First-principles data

DFT (PBEsol) run on orthorhombic CdZnO2 (010) [Pmn21], 12.2 Å thick finished: calculated energy gap = 0.0 eV
HSE06@PBE run on trigonal InAlAsP (11-20) [P3m1], 8.2 Å thick finished: calculated energy gap = 2.4 eV
r²SCAN+D3(BJ) run on MgCd4Se5 [R3m], (11-20) surface, 8.7 Å film finished: calculated energy gap = 2.0 eV
DFT (PBE) run on cubic Cs2PtI6 [Fm-3m] finished: calculated energy gap = 0.6 eV [lab value: band gap = 1.3 eV (powder, experimental gap)]
r2SCAN meta-GGA run on L12 ScIn3 [Pm-3m], (111) surface, 5.1 Å film finished: calculated energy gap = 0.0 eV
r2SCAN meta-GGA run on monoclinic In5GaAs6 (010) [Cm], 6.5 Å thick finished: calculated energy gap = 0.8 eV
PBE+D3(BJ) run on 3R-WS2 [R3m], sheet, 5 layers finished: calculated energy gap = 0.9 eV [lab value: WS2 (R3m): optical gap = 1.95 eV (film, 1 layer, 295 K, micro-photoluminescence peak)]
HSE06@PBE run on rhombohedral WSSe [R3m] finished: calculated energy gap = 1.2 eV [lab value: WSSe (R3m): optical gap = 1.84 eV (film, 1 layer, photoluminescence band centre)]
DFT (PBE) run on monoclinic Nb2O5 [P2/m] finished: calculated energy gap = 1.5 eV [lab value: band gap = 3.1 eV (monoclinic, powder, diffuse reflectance spectroscopy)]
PBE0 run on monoclinic YAl4GaN6 [C2] finished: calculated energy gap = 5.0 eV
PBE+D3(BJ) run on fcc Ca (110), 9.8 Å thick finished: calculated energy gap = 0.0 eV [lab value: bulk Ca (fcc, Fm-3m): band gap = 0 eV (a metal, no gap)]
HSE06 hybrid DFT run on monoclinic La3Y3Ta2O14 [Pm] finished: calculated energy gap = 5.1 eV
PBE0@PBE run on monoclinic WMoS4 [Cm], 2D form, 1L nanosheet finished: calculated energy gap = 3.1 eV [lab value: WMoS4 (alloy, P63/mmc): optical gap = 1.87 eV (1 layer, reflectance contrast at room temperature)]
HSE06@PBE run on monoclinic HfZrO4 (001) [P21], 15.9 Å thick finished: calculated energy gap = 4.2 eV
HSE03 run on trigonal Cs4IrCuC4 [P-3m1] finished: calculated energy gap = 1.3 eV
WC run on monoclinic ZrTa2Mo3C6 [P2/m] finished: calculated energy gap = 0.0 eV
DFT (PBE) run on HfZrGe2O8 [P422] finished: calculated energy gap = 3.6 eV
HSE06@PBE run on monoclinic W2S3Se [Pm], 2D form, number of layers: 3 finished: calculated energy gap = 1.6 eV
HSE06 hybrid DFT run on InGaAl2N4 [Pm] finished: calculated energy gap = 2.6 eV
HSE06@PBE run on trigonal In2SeS [P-3m1], 2D form, number of layers: 2 finished: calculated energy gap = 1.8 eV
DFT-LDA run on monoclinic ZrTiO4 (001) [P2/c], 12.7 Å thick finished: calculated energy gap = 2.2 eV [lab value: bulk ZrTiO4 (alloy, Pbcn): band gap = 3.65 eV (diffuse reflectance at room temperature)]
vdW-DF-cx run on trigonal SrMg2CO (11-20) [P3m1], 5.6 Å thick finished: calculated energy gap = 0.0 eV
HSE06@PBE run on skippenite (Bi2Se2Te), 2D form, number of layers: 2 finished: calculated energy gap = 1.3 eV [lab value: bulk Bi2Se2Te (alloy, R-3m): band gap = 0.25 eV (ARPES at 10-80 K)]
HSEsol run on theta-Al2O3 [C2/m] finished: calculated energy gap = 6.4 eV [lab value: band gap = 7.4 eV (θ)]